Na2InBiI6 [R3] was studied in r²SCAN+D3(BJ), where its calculated smallest direct gap equals 1.728 eV.

SrPdO3 [C2/m] (-1% (010) biaxial strain) was studied in r2SCAN, where its lowest optical phonon at the zone centre (negative if imaginary) equals 79.28 cm⁻¹, its mean electronic relative permittivity equals 5.460 and its long-wavelength refractive index (mean over directions) equals 2.337.

Within HSE06, BaMg3La2 [P4/mmm] (-4.5% uniaxial strain along [110], other dimensions held) is found to have a calculated band gap of 0.00 eV.

magnesium boronitride (Mg3BN3) [P4/mmm] (pressure: 12 GPa) was studied in r²SCANh, where its calculated band gap equals 1.24 eV.

LaNb2Ru3 [P4/mmm] was studied in HSE06, where its calculated band gap equals 0.00 eV.

ZrSe3 [P21/m] was studied in r²SCAN+D3(BJ), where its lattice constant a equals 5.428 Å, its lattice constant b equals 3.759 Å, its lattice constant c equals 9.478 Å, its density equals 5.684 g/cm³, its mean distance to the nearest neighbour equals 2.539 Å and its β of the conventional cell equals 97.47 °. When it is measured, a = 5.415, b = 3.753, c = 9.473 Å (295 K, powder X-ray diffraction, on the paper's own axes).

Within HISS, KYSSe [R3m] is found to have an elastic constant C13 of 22.65 GPa, an elastic constant C33 of 71.55 GPa, an elastic constant C44 of 25.80 GPa, a Poisson's ratio (Hill average) of 0.233, a longitudinal speed of sound in a polycrystal of 4.736 km/s and a transverse speed of sound in a polycrystal of 2.795 km/s.

Within SG4, Y6Zn3AlGa2 [Immm] is found to have a density of states within about 0.4 eV of the Fermi level of 0.628 states/eV per atom and an energy of mixing from Y2ZnAl and Y2ZnGa in the Fm-3m structure of -0.858 meV/atom.

Within PBEsol, ferric niobate (FeNbO4) [Cmmm] (remark: not the ground state) is found to have a density of states within about 0.2 eV of the Fermi level of 0.296 states/eV per atom, a spin polarisation near the Fermi level of -54.55 %, a shear modulus (Hill average) of 86.29 GPa, a Young's modulus (Hill average) of 224.8 GPa, a largest spin moment on one atom of 3.800 μB and a Poisson's ratio (Hill average) of 0.303.

CdZn6S7 [R3m] (+5.4% [11-20]/[0001] shear strain) was studied in HSE06, where its calculated band gap equals 2.72 eV.

Within PBEsol, omega-phase columbium (+3% strain along [1-100], no Poisson relaxation) is found to have a lowest optical phonon at the zone centre (negative if imaginary) of -164.9 cm⁻¹.

Within r2SCAN, CsLiCu2Br4 [I222] (-0.5% uniaxial strain along [100]) is found to have a lowest optical phonon at the zone centre (negative if imaginary) of 13.34 cm⁻¹, a mean electronic relative permittivity of 3.018 and a long-wavelength refractive index (mean over directions) of 1.737.

Ta2GaC MAX phase (+1.2% (0001) biaxial strain) was studied in HISS+SOC, where its volume equals 14.2 Å³ per atom.

SrBePH [P3m1] (fixed CaBePH cell) was studied in HSE06, where its lowest optical phonon at the zone centre (negative if imaginary) equals 229.1 cm⁻¹.

B2 RhAl [Pm-3m] (-3% biaxial strain in the (110) plane) was studied in HSE06, where its calculated band gap equals 0.00 eV.

ordered Mg0.2Cd0.2Zn0.6O [Imm2] was studied in PBEsol (remark: without LO-TO splitting), where its highest zone-center phonon frequency equals 581 cm⁻¹.